Simulation summary

Task: estimate the r²SCAN result for Ca3ErPd4 [Im-3m, #229].
Answer: E_form -0.74 eV per atom

Q: What does r²SCAN+rVV10 give for Ga2Ni2Y [P4/nmm, #129]?
A: The volume is 15.8 A^3/atom.

Task: estimate the HSE06 result for Fe3O8Si2 [P2_1/c, #14].
Answer: ω_max(Γ) in HSE06 without LO-TO splitting 1042 cm^-1

Q: What does r²SCAN+rVV10 give for Ga2Te2Y7 [Imm2, #44]?
A: The volume is 27.7 A^3/atom.

Task: estimate the r²SCAN result for KSn [I4_1/acd, #142].
Answer: net magnetization 0.00 μB per atom

Task: estimate the r²SCAN+DMFT at 600 K with no U on the anions result for Na2Ni3O5 [C2/m, #12] (double counting: following, bands: r2scan, kelvin: 600, wavelength: 633).
Answer: Eg (paramagnetic, DMFT optics) 0.0 eV, DMFT-calculated reflectivity R at λ = 633 nm 19 %, DMFT-calculated linear absorption coefficient for 633 nm light 18.7 per μm, DMFT optical spectral weight below 0.5 eV relative to band theory 39 %, α_sol (flat metal surface, DMFT) 74 % and visible light transmittance of a 10 nm metal film (DMFT) 68 %

Task: estimate the r²SCAN+rVV10 result for C4H7AsO2S2 [P2_12_12_1, #19].
Answer: volume 11.1 A^3/atom

Q: What does r²SCAN+rVV10, harmonic give for SbSiTe3 [R-3]?
A: The r2SCAN frequency of the softest cell-doubling mode (imaginary shown as negative) is 19 cm^-1, the highest q = 0 phonon frequency from the analytic part of the r2SCAN dynamical matrix is 497 cm^-1, the lowest Γ-point optical phonon frequency (r2SCAN, negative if imaginary) is 40 cm^-1, the first moment of the normalized r2SCAN phonon density of states is 139 cm^-1, the phonon zero-point energy computed with the r2SCAN functional is 25.8 meV per atom and the upper bound over lower bound of the lowest forbidden phonon frequency range (DFT-r2SCAN, 1 if there is none) is 1.48.

Q: What does r²SCAN+U give for tetragonal spinel cupric chromite?
A: The shear modulus G is 83 GPa and the Young's modulus of elasticity is 216 GPa.

Q: What does r²SCAN+rVV10 give for Al5Se8 [F-43m, #216]?
A: The shear modulus G is 15 GPa and the Young's modulus of elasticity is 41 GPa.

Task: estimate the r²SCAN+U result for NiFe2O4 [P4122] (temperature: 300).
Answer: Γ_4ph/Γ_total of heat-carrying phonons at room temperature (r2SCAN+U, BTE) 3.0 % and phonon mean free path at 50% cumulative lattice thermal conductivity at room temperature (BTE, r2SCAN+U) 230.1 nm

Task: estimate the r²SCAN result for BeLiSb [P6_3mc, #186].
Answer: volume 16.9 A^3/atom
Experimentally, it has a volume of 16.78 Å³/atom (diffraction).

Q: What does r²SCAN give for Ge3Te4 [R-3m, #166]?
A: The volume is 28.1 A^3/atom.

Task: estimate the r²SCAN result for InTe3Y [Ama2, #40].
Answer: E_form -1.05 eV per atom

Task: estimate the G₀W₀@HSE06 result for indium(II) selenide [I4/mmm, #139] (start: HSE06).
Answer: smallest direct quasiparticle gap from G0W0 on top of HSE06 1.47 eV and excess of the smallest direct quasiparticle bandgap over the fundamental one in one-shot GW from HSE06 1.23 eV
In the lab, InSe (rhombohedral, R3m) shows a smallest direct gap of 1.35 eV.

Q: What does perturbation theory (r²SCAN) give for AlCuSSe [Cc, #9] (temperature: 600, bands: hse06, carriers: holes, doping: 19)?
A: The high-frequency dielectric constant used as input to AMSET is 6.5.

Q: What does r²SCAN, from the optical spectrum give for GeLiPt [P6_3/mmc, #194]?
A: The plasma frequency of the conduction electrons is 7.16 eV.

Q: What does r²SCAN give for ordered Mg0.8Zn0.2Se [Cmc2_1, #36] (temperature: 300)?
A: The direction-averaged phonon thermal conductivity of the isotopically pure crystal at room temperature from the Boltzmann transport equation with r2SCAN is 12.68 W/(m·K), the τ_4ph⁻¹/τ_tot⁻¹ for heat-carrying modes (r2SCAN-BTE, T = 300 K) is 14.7 %, the mean free path above which phonons carry half of the heat at room temperature (Boltzmann transport, r²SCAN) is 122.0 nm, the lattice thermal conductivity κa at room temperature from r2SCAN BTE calculations is 10.22 W/(m·K), the b-axis lattice thermal conductivity at room temperature from the Boltzmann transport equation with r2SCAN is 11.98 W/(m·K) and the lattice thermal conductivity along the c axis at room temperature (BTE, r2SCAN) is 13.89 W/(m·K).

Q: What does r²SCAN give for N6Ta5 [P6_3/mcm, #193]?
A: The bulk modulus B0 is 309 GPa.
As measured, it has a bulk modulus of 287 GPa (powder, synchrotron XRD in a diamond anvil cell to 41 GPa).

Q: What does r²SCAN give for SmSnZr [I4/mmm, #139]?
A: The shear modulus G is 40 GPa and the Young's modulus of elasticity is 101 GPa.

Task: estimate the DD-r²SCANH with spin-orbit coupling result for BeTe [F-43m].
Answer: DD-r²SCANH direct–fundamental gap difference Eg,dir − Eg 1.74 eV

Q: What does r²SCAN give for GeS3Si [P2_1/c, #14]?
A: The E_form is -0.55 eV per atom.

Q: What does r²SCAN with the coupling to phonons give for LiCa3Ni [Pnma] (spin-orbit: if heavy)?
A: The γ (r2SCAN, with SOC correction if any) is 7.24 mJ/(mol K²).

Task: estimate the G₀W₀@r²SCAN result for monoclinic Ga2S3 [Cc].
Answer: G0W0 onset of fast impact ionisation for electrons 7.36 eV, one-shot GW band gap adopted for the impact-ionization rate calculation 3.35 eV, onset energy of fast impact ionization for holes (G0W0) 6.5 eV and G_0W_0 lifetime τe at E − E_CBM = 15 eV 0.65 fs
In the lab, it shows a band gap of 2.8 eV.

Task: estimate the DD-r²SCANH with spin-orbit coupling result for cadmium metagermanate ilmenite [R-3, #148].
Answer: calculated energy gap 4.39 eV

Task: estimate the r²SCAN result for Ag7Rh [Fm-3m, #225].
Answer: volume 16.8 A^3/atom

Task: estimate the r²SCAN+rVV10 result for CdGe2I6 [P-31m, #162].
Answer: m*_DOS,e 1.16 m_0, density of states effective mass of holes mdh 1.98 m_0, smallest vertical gap to the next band up among states near the conduction band edge 0.63 eV, minimum directional electron effective mass 0.42 m_0, m*e along the heaviest axis 1.16 m_0 and energy separation between the CBM and the opposite-spin conduction band edge 0.00 eV

Task: estimate the HSE06 result for Li2MgSe4Si [I-42m, #121].
Answer: calculated minimum vertical gap between the valence and conduction bands 3.50 eV

Task: estimate the GGA-PBEsol result for strontium cerium oxide [Pnma, #62].
Answer: ε_inf 5.24, lowest zone-center optical phonon frequency 72 cm^-1, highest phonon frequency at Γ with the non-analytical term correction 646 cm^-1 and average frequency of the IR-active modes 130 cm^-1

Q: What does r²SCAN give for the tetragonal triiron boride(110) surface [I-4, #82]?
A: The surface energy σ is 2.34 J/m².

Task: estimate the r²SCAN+rVV10 result for CuInMnSe3 [P-4, #81].
Answer: shear modulus G 19 GPa and Young's modulus of elasticity 52 GPa

Task: estimate the GGA-PBEsol result for BeSnP2 [I-42d] (temperature: 300).
Answer: largest principal value of the PBEsol BTE lattice thermal conductivity tensor at room temperature 32.03 W/(m·K), κl,avg (300 K, isotopically pure, BTE, PBEsol) 35.53 W/(m·K), four-phonon scattering fraction for heat-carrying phonons at room temperature (BTE, PBEsol) 7.2 %, mean free path at which the normalised cumulative κph reaches 0.5 at room temperature in PBEsol BTE calculations 425.6 nm, a-axis lattice thermal conductivity at room temperature (BTE, PBEsol) 32.03 W/(m·K) and b-axis lattice thermal conductivity κ_lat at room temperature (PBEsol, phonon BTE) 32.03 W/(m·K)